{"compound": "rock salt hafnium nitride", "system": "-3.6% equibiaxial strain in (110), other strain components zero", "measured": "HfN (Fm-3m): plasma energy = 8.01 eV (film, 295 K, Drude-Lorentz fit to published optical spectra)", "method": "DFT (PBEsol)", "density of states within about 0.2 eV of the Fermi level [states/eV per atom]": 0.275, "mean Fermi velocity [10⁵ m/s]": 11.49, "Drude plasma energy (mean over directions) [eV]": 9.753, "resistivity times mean free path, ρλ (mean over directions) [10⁻¹⁶ Ω m²]": 6.197, "energy relative to the unstrained cell [meV/atom]": 67.95, "mean in-plane stress, positive in tension [GPa]": -29.10}
{"compound": "hexagonal tantalum diboride", "system": "-1.2% uniaxial deformation along [11-20]", "method": "r2SCAN meta-GGA", "density of states within about 0.2 eV of the Fermi level [states/eV per atom]": 0.329, "mean Fermi velocity [10⁵ m/s]": 8.993, "Drude plasma energy (mean over directions) [eV]": 9.364, "resistivity times mean free path, ρλ (mean over directions) [10⁻¹⁶ Ω m²]": 5.789, "energy relative to the unstrained cell [meV/atom]": 2.134, "uniaxial stress, positive in tension [GPa]": -6.388}
{"compound": "PtRh", "space_group": "P4/mmm", "method": "DFT-LDA", "remark": "doubtful: it includes the strain energy of another functional's geometry", "energy of mixing from Pt and Rh in the Fm-3m structure [meV/atom]": -14.78}
{"compound": "rock-salt BaS", "space_group": "Fm-3m", "measured": "smallest direct gap = 3.94 eV (NaCl structure, 2 K, at X)", "method": "HSE06@PBE", "calculated smallest direct gap [eV]": 3.170}